Crystal & Symmetry & Case & measured & Functional & Remark & Result \\
\hline
TaPdCuIn & F-43m & - & - & HSE06 & doubtful: it includes the strain energy of another functional's geometry & formation energy -0.2 eV atom⁻¹ \\
cubic YSn$_3$ & - & - & a = 4.667 Å (experimental value quoted from Kawashima et al.) & PBEsol & - & calculated density 7.377 g/cm³; average nearest-neighbour interatomic distance 3.284 angstrom; lattice parameter a 4.644 angstrom; average nearest-neighbor distance at the 12-coordinate Y site 3.284 angstrom \\
Si3As4 & P-43m & -4.5% uniaxial strain along [111] & - & PBEsol & - & volume per atom 21 Å³/atom \\
Co3Cu & Pmmn & - & - & EAM (force field) & - & Hill shear modulus 65.18 GPa; modulus of elasticity (Hill average) 173.6 GPa; Voigt-Reuss-Hill Poisson ratio ν$_{VRH}$ 0.332; longitudinal sound speed in the polycrystalline material 5.410 km/s; S-wave velocity of the polycrystalline material 2.714 km/s; elastic Debye temperature θ$_D$ 404.2 K \\
Mg$_3$PtPd$_8$ & R-3m & - & - & PET-OMAD-S (machine-learned potential) & - & C$_{44}$ 23.18 GPa; Voigt-Reuss-Hill Poisson ratio ν$_{VRH}$ 0.371; longitudinal sound speed in the polycrystalline material 4.615 km/s; S-wave velocity of the polycrystalline material 2.087 km/s; elastic Debye temperature θ$_D$ 274.2 K \\
Hf2MoAs6 & C222 & - & - & PET-OMAD-S (machine-learned potential) & - & volume per atom 17 Å³/atom \\
B20 CrSi & - & biaxially strained by +3% in the (110) plane & - & vdW-DF2 & doubtful: the average over energy may be far from the value at the Fermi level itself, and can even change the other way & N(E) within ~0.2 eV of E$_F$ 1.133 states/eV per atom \\
ZnCdHg$_4$S$_2$Se$_4$ & Cm & - & - & PBEsol & - & volume per atom 26 Å³/atom \\